Computed values

At the DFT-r2SCAN level, Nb4W3Mo in Pmmm shows an ε″ (interband, 3 eV) of 21 and an ε″ (interband, 5 eV) of 22.
At the DFT-r2SCAN level, ScMg3Pt3 in Cmmm, #65 shows a bulk resistivity times mean free path along the axis where the product is largest of 27.2 ×10⁻¹⁶ Ω m².
According to DFT-r2SCAN, 119Sn Mössbauer spectroscopy of Sc2AgSn4 in I4/mmm, #139 has a δ(Sn) relative to CaSnO3 or SnO2 of 2.15 mm/s, a tin quadrupole splitting Δ of -1.75 mm/s, a principal component of the electric field gradient at the tin site of 18.6 ×10²¹ V/m² and an asymmetry parameter of the electric field gradient at Sn of 0.94.
According to r²SCAN+U, Li3Ni2Fe2O8 in P-1, #2 has an effective mass m_n* for electrons 13° away from [10−1] of 0.59 m₀, an effective mass m_n* for electrons 23° away from [101] of 0.74 m₀ and an electron effective mass at 8° from the b axis of 1.2 m₀.
According to DFT-HSE06, K2NaCeCl6 in P21/c, #14 has a calculated direct band gap of 4.86 eV.
According to DFT-r2SCAN, Sc5ZrN6 in C2/m, #12 has a bulk modulus B_0 of 222 GPa.
According to r²SCAN + spin-orbit coupling, zircon-type ScPO4 has a valence-band spin splitting of 0.00 meV, a valence-band spin-splitting coefficient α of 0.00 eV Å, a conduction-band spin splitting of 0.00 meV and a CB spin-splitting coefficient α of 0.00 eV Å.
According to DFT-r2SCAN, Nb4W3 in Cm has a heat of formation of 0.0 eV/atom.
According to r²SCAN+rVV10, Y4SiSb2 in I-42d, #122 has a bulk resistivity times mean free path along the axis where the product is largest of 42.3 ×10⁻¹⁶ Ω m² and a spin polarization P of the electric current of 76 %.
According to r²SCAN+rVV10, Na3Bi2UTe6 in C2/m, #12 has a mean Bader charge on sodium atoms of 0.85 e, a mean Bader charge on bismuth atoms of 0.89 e, a mean Bader charge on uranium atoms of 1.72 e and a mean Bader charge on tellurium atoms of -1.01 e.
At the DFT-r2SCAN level, La2Pd2Si in C2/c, #15 shows a lanthanum 5d occupation number per atom of 2.1, an occupied La 5d band centre relative to E_F of -2.54 eV, a lanthanum 4f occupation number per atom of 0.2, an occupied La 4f band centre relative to E_F of -2.12 eV, a palladium 4d occupation number per atom of 9.2 and an occupied Pd 4d band centre relative to E_F of -3.64 eV.
According to r²SCAN+U, LiFe2OF5 in Pc, #7 has a hull distance of 29 meV/atom and a ρ of 3.88 g cm⁻³.
According to r²SCAN+U shifted to the HSE06 gap, LiNiAsO4 in Imma, #74 has an absorption threshold for vertical transitions at α = 1 μm⁻¹ of 5.18 eV, a calculated blueshift of the absorption onset from the bandgap of 0.58 eV, an absorption threshold for vertical transitions at α = 10 μm⁻¹ of 5.40 eV, a direct contribution to the absorption coefficient at 589 nm of 0.00 per μm and a photovoltaic efficiency limit of a 0.5 μm film from direct optical transitions of 0.0 %.
At the DFT-r2SCAN level, Mg2Rh2Zn3 in C2/m shows a L* (CIELAB colour) of 79, a CIELAB a* of -2, a b* coordinate in CIELAB colour space of 13 and a chroma in the CIE L*a*b* colour space of 13.
At the r²SCAN+rVV10 level, Ag2NpI6 in R3, #146 shows an electron density-of-states effective mass of 8.2 m₀, an effective DOS N_c (T = 300 K) of 5.9e+20 cm^-3, a gap to the next-higher conduction band in the same spin channel of 0.00 eV, an effective mass of holes of 3.0 m₀, a density of states effective mass of holes of 6.4 m₀ and a VB effective density of states at 300 K of 4.1e+20 cm^-3.
At the DFT-r2SCAN level, LaNiAl in P21/c, #14 shows a volume-normalized absorption cross section of a small nanosphere in water (400–700 nm) of 14 μm²/μm³ and a volume-normalized absorption cross section of a small nanosphere in water (700–1350 nm) of 5.8 μm²/μm³.
At the r²SCAN+U level, GdCu(SeO3)2Cl in P-1, #2 shows a V/N of 15 Å^3/atom. In experiments on it, the volume is 15.25 Å³/atom (diffraction).
According to DFT-HSE06, FeVO4 in C2/m, #12 has a calculated direct band gap of 3.05 eV. In experiments on FeVO4 (P-1), the optical gap is 2.1 eV.
At the DFT-r2SCAN level, antiperovskite Co3SnC in Pm-3m shows a real part of the relative permittivity at 633 nm of 6.9 and an imaginary permittivity ε″ at 633 nm of 11.
According to DFT-r2SCAN, ZrIr2 in Fd-3m has a Zr 4d projected DOS at the Fermi level (states/eV per Zr atom) of 0.89 and an Ir 5d projected DOS at the Fermi level (states/eV per Ir atom) of 0.70.
At the DFT-r2SCAN level, AgGaAl4 in P2/c, #13 shows an aluminum 3p occupation number per atom of 2.1 and an occupied Al 3p band centre relative to E_F of -4.43 eV.
According to DFT-r2SCAN, MgCoIrAl in F-43m has a heat of formation of -0.5 eV/atom.
At the DFT-r2SCAN level, SrMgPd2In4 in Amm2, #38 shows a heat of formation of -0.6 eV/atom.
According to DFT-r2SCAN, Ba2PaO3N in Immm, #71 has an oxygen 2p occupation number per atom of 4.9, a barycentre of the filled part of the O 2p band referenced to the valence band edge E_v of -3.26 eV, a nitrogen 2p occupation number per atom of 4.0 and a barycentre of the filled part of the N 2p band referenced to the valence band edge E_v of -1.89 eV.
According to DFT-r2SCAN, Sc7Al in Fm-3m, #225 has a Sc 3d projected DOS at the Fermi level (states/eV per Sc atom) of 0.84 and an Al 3p projected DOS at the Fermi level (states/eV per Al atom) of 0.16.
At the r²SCAN+rVV10 level, Tl3Sc2CrTe6 in C2/m, #12 shows a heat of formation of -0.8 eV/atom.
At the DFT-r2SCAN level, Sr3PtSn3 in C2/m, #12 shows a DOS at the Fermi level (SOC included) of 0.33 per eV per atom.
According to r²SCAN+rVV10, UH2Br in R-3m, #166 has a spacing between the uppermost valence band and the next one of like spin of 0.20 eV.
According to DFT-HSE06, MgCrSi4O10 in P4/ncc, #130 has a calculated band gap E_g of 4.6 eV.
At the DFT-r2SCAN level, Zr3RhPt2Al3 in P-62m, #189 shows a g(E_F) of 0.48 per eV per atom.
According to DFT-r2SCAN, MnPt5Cu2 in I4/mmm, #139 has a μ_Mn of 4.08 Bohr magnetons and a μ_Cu of 0.06 Bohr magnetons.
At the DFT-r2SCAN level, Hf2N2Se in P-3m1, #164 shows a modulus of the nitrogen nuclear quadrupole coupling e²Qq/h of 0.407 MHz, a N NQR frequency ν_NQR (highest line) of 0.305 MHz, a principal component of the electric field gradient at the selenium site of 8.92 ×10²¹ V/m² and an asymmetry parameter of the electric field gradient at Se of 0.00.